{"formula": "ordered Mg0.4Cd0.6S", "sg": "R-3m", "xc": "SCAN0", "calculated smallest direct gap [eV]": 3.414}
{"formula": "Ba2Ag2SeTeBr2", "sg": "P4mm", "xc": "HSE06", "calculated smallest direct gap [eV]": 2.040}
{"formula": "ZnV2O6", "sg": "C2", "case": "+1.8% shear, axes [010] and [001]", "measured": "unstrained ZnV2O6 (C2/m): smallest direct gap = 2.6 eV (powder, diffuse reflectance)", "xc": "r²SCAN", "calculated smallest direct gap [eV]": 3.046}
{"formula": "Na2HgTe2", "sg": "I4/mmm", "xc": "N12", "calculated smallest direct gap [eV]": 1.211}
{"formula": "Al2CO", "sg": "I-42d", "xc": "r²SCAN", "calculated smallest direct gap [eV]": 2.762}
{"formula": "BaZrSi2O7", "sg": "C2", "xc": "HSE06", "calculated smallest direct gap [eV]": 6.278}
{"formula": "BeCd3S3Se", "sg": "P3m1", "case": "at 1 GPa", "xc": "HSE06", "calculated smallest direct gap [eV]": 1.968}
{"formula": "AgInCl4", "sg": "I-4", "case": "in the NaInCl4 lattice", "xc": "DSH", "calculated smallest direct gap [eV]": 5.996}
{"formula": "ScGaCO", "sg": "R-3m", "xc": "HSE06", "calculated smallest direct gap [eV]": 2.253, "hole mass (harmonic mean over directions) [m_e]": 0.306}
{"formula": "Cu2S3", "sg": "Fdd2", "case": "in the Ag2S3 lattice", "xc": "HSE06", "remark": "doubtful: it relaxed to a cell whose proportions differ from the given one's by over 8%", "calculated smallest direct gap [eV]": 2.354}
{"formula": "Ag2Pb2S3", "sg": "C2/m", "xc": "GW (G0W0 from r²SCAN)", "calculated smallest direct gap [eV]": 1.591}
{"formula": "PNO2F6", "sg": "Cmmm", "case": "under an applied pressure of 1.5 GPa", "xc": "HISS", "calculated smallest direct gap [eV]": 6.665}
{"formula": "NaZnAsO4", "sg": "I-4", "xc": "r²SCAN", "calculated smallest direct gap [eV]": 3.915}
{"formula": "Ca2PbBr6", "sg": "C2/m", "case": "ε_biax = +1.2% in the (001) plane", "xc": "GW (G0W0 from PBE)", "calculated smallest direct gap [eV]": 5.002}
{"formula": "LuHfSbO6", "sg": "P312", "case": "in the LaHfSbO6 lattice", "xc": "DD-r²SCANH+SOC", "calculated smallest direct gap [eV]": 5.904}
{"formula": "MgZn4Te5", "sg": "I-4", "xc": "HSE06", "calculated smallest direct gap [eV]": 2.400}
{"formula": "Sr4Sb2O", "sg": "I4mm", "case": "ε_biax = +2.4% in the (001) plane", "xc": "HSE06", "calculated smallest direct gap [eV]": 1.785}
{"formula": "CsNaLiTaS4", "sg": "I-4", "case": "at 4 GPa", "xc": "HSE06", "calculated smallest direct gap [eV]": 3.624}
{"formula": "ScInTeS5", "sg": "P1", "xc": "PBEsol", "calculated smallest direct gap [eV]": 1.660}
{"formula": "Ga2Al2BP5", "sg": "R3m", "case": "ε_biax = +0.5% in the (10-10) plane", "xc": "rev-vdW-DF2", "calculated smallest direct gap [eV]": 0.838}
{"formula": "Pb3PtS7Te", "sg": "R3m", "xc": "evGW0@r²SCAN", "calculated smallest direct gap [eV]": 1.302}
{"formula": "CdS", "sg": "R3m", "measured": "CdS (wurtzite, P63mc): band gap = 2.45 eV (direct)", "xc": "revPBE0", "calculated smallest direct gap [eV]": 2.968}
{"formula": "LiZnSO4F", "sg": "C2/c", "xc": "PBEsol+D3", "remark": "doubtful: it relaxed to a cell whose proportions differ from the given one's by over 8%", "calculated smallest direct gap [eV]": 4.842}
{"formula": "HfSnO4", "sg": "Cmmm", "case": "ε_biax = -1.5% in the (100) plane", "xc": "BEEF-vdW", "calculated smallest direct gap [eV]": 2.368}